We ran r²SCAN on a cesium atom occupying a potassium lattice site (CsK) (next to 4 Bi, 1 K and 6 Na) in K<sub>3</sub>Na<sub>3</sub>Bi<sub>2</sub> (No. 156) (1 out of 12) and found that its substitutional energy is 0.34 eV. When ZnP2 (Pna21) is calculated with GGA-PBEsol, the cell volume per atom is 19.4 Å³/atom. When ZnP2 (P43212) is measured, the volume is 19.82 Å³/atom (diffraction). When the (001) surface of CeSF (P4/nmm) (13.8 Å film) is calculated with GGA-PBEsol, the surface formation energy is 0.59 J m⁻². When the (100) surface of Ba<sub>2</sub>AgSbO<sub>6</sub> (No. 87) (11.2 Å thick) is calculated with HSE, the ⟨d<sub>NN</sub>⟩ is 2.096 angstrom, the distance between the top and bottom atomic planes of the slab is 10.56 angstrom and the smallest interatomic separation is 1.876 angstrom. When the (10-11) surface of Mn<sub>3</sub>Ge<sub>2</sub> (No. 166) (4.2 Å thick) is calculated with PET-OMat-S (machine-learned potential), the surface formation energy is 1.40 J m⁻². When a beryllium atom occupying a cobalt lattice site (BeCo) in cubic Laves phase TiCo<sub>2</sub> (1 out of 16) is calculated with HSE, the substitutional energy is -1.48 eV. When the (100) surface of BaCa<sub>3</sub>Pd (No. 107) (11.4 Å thick) is calculated with PET-OMat-S (machine-learned potential), the surface formation energy is 0.37 J m⁻². When neutral antisite tellurium on the tin sublattice (TeSn) in CdSn<sub>2</sub>Te<sub>3</sub> (No. 139) (30-atom cell, μ<sub>i</sub> = μ<sub>i</sub>(pure element)) is calculated with r²SCAN, the formation energy is 1.03 eV. We ran HSE on the (110) surface of Y<sub>4</sub>AuAl<sub>3</sub> (No. 123) (5.0 Å thick) (remark: doubtful) and found that its near-Fermi-level density of states (DOS, window half-width ≈ 0.2 eV) is 0.574 states/eV per atom. We ran WC on the (101) surface of Ti5AlPb2 (I4/mcm) (4.6 Å film) and found that its work function Φ is 3.74 eV. We ran r2SCAN+SOC on Zr<sub>3</sub>In<sub>2</sub>Al (No. 123) and found that its near-Fermi-level density of states (DOS, window half-width ≈ 0.4 eV) is 0.629 states/eV per atom. When Nb<sub>3</sub>CoRu<sub>2</sub>Si<sub>3</sub> (No. 38) is calculated with optB88-vdW (remark: doubtful: it includes the strain energy of another functional's geometry), the formation enthalpy is -0.55 eV per atom. We ran r²SCAN on Ba<sub>4</sub>Ru<sub>4</sub>As<sub>3</sub>P (No. 107) and found that its formation enthalpy is -0.83 eV per atom. When CaPt<sub>7</sub>Sb<sub>2</sub>P<sub>2</sub> (No. 139) is calculated with SCAN+rVV10, the near-Fermi-level density of states (DOS, window half-width ≈ 0.4 eV) is 0.348 states/eV per atom. We ran HSE on the (101) surface of EuFe<sub>2</sub>Si<sub>2</sub> (No. 139) (3.6 Å thick) and found that its near-Fermi-level density of states (DOS, window half-width ≈ 0.2 eV) is 0.357 states/eV per atom, its spin polarization P close to the Fermi level is 97.34 % and its maximum local spin moment is 6.800 Bohr magnetons. When neutral interstitial copper (Cu<sub>i</sub>) in Ga<sub>4</sub>Al<sub>3</sub>Sb<sub>7</sub> (No. 146) (28-atom cell, μ<sub>i</sub> = μ<sub>i</sub>(pure element)) is calculated with optB88-vdW (remark: doubtful: it includes the strain energy of another functional's geometry), the formation energy is 1.72 eV. When Hg substituting for Cd in MgCd2ZnO4 (C2/m) (1 in 8) is calculated with r²SCAN, the substitutional energy is 2.20 eV. We ran GW (G₀W₀@PBEsol) on LiHfZrN<sub>3</sub> (No. 12) and found that its theoretical VBM–CBM gap is 2.56 eV. When Cu<sub>6</sub>ZnCdSn<sub>4</sub>O<sub>12</sub> (No. 107) is calculated with vdW-DF2 (remark: doubtful: it includes the strain energy of another functional's geometry), the energy of mixing ΔE<sub>mix</sub> (reference states: Cu<sub>3</sub>CdSn<sub>2</sub>O<sub>6</sub> and Cu<sub>3</sub>ZnSn<sub>2</sub>O<sub>6</sub>, both in space group P4mm) is -20.20 meV per atom. When La<sub>2</sub>IrRhAu (No. 6) is calculated with rVV10, the near-Fermi-level density of states (DOS, window half-width ≈ 0.4 eV) is 0.641 states/eV per atom. We ran r2SCAN+D3(BJ) on a Sb_V center in hexagonal WVS2Te2 (P-6m2, no. 187) (1 in 4) and found that its near-Fermi-level density of states (DOS, window half-width ≈ 0.4 eV) is 0.418 states/eV per atom, its spin polarization P close to the Fermi level is 6.99 %, its net spin magnetisation per cell is 3.4 Bohr magnetons and its maximum local spin moment is 1.297 Bohr magnetons. We ran r²SCAN on a (110)-oriented slab of BaGa<sub>2</sub>Al<sub>4</sub> (slab thickness of about 9 Å, indexed in the ordered cell, Ga atoms nearest the surface replaced with Si) and found that its theoretical VBM–CBM gap is 0.00 eV. When PtAu<sub>2</sub>Cu<sub>4</sub> (No. 139) is calculated with HSE, the near-Fermi-level density of states (DOS, window half-width ≈ 0.4 eV) is 0.234 states/eV per atom. We ran r²SCAN on the (101) surface of Hf<sub>5</sub>Fe<sub>4</sub>Cu (No. 123) (9.1 Å thick) and found that its near-Fermi-level density of states (DOS, window half-width ≈ 0.2 eV) is 0.612 states/eV per atom.